Computed values

Crystal; Symmetry; Theory; Shear modulus [GPa]; Young's modulus [GPa]; Poisson ratio; Density [g/cm³]; Hydrostatic bulk modulus [GPa]; Universal anisotropy index; experiment
beta-mercuric sulfide; F-43m, #216; r²SCAN+rVV10; 13.0; 36.6; 0.40; 7.54; 61.8; 1.7; "density 7730 kg/m³ (β, 298 K); HgS (cinnabar, P3121): bulk modulus 19.4 GPa (powder, compressibility data)"
Ba2Au2AsP; P-6m2; r²SCAN+rVV10; 37.0; 93.0; 0.26; 8.17; 62.1; 0.17; -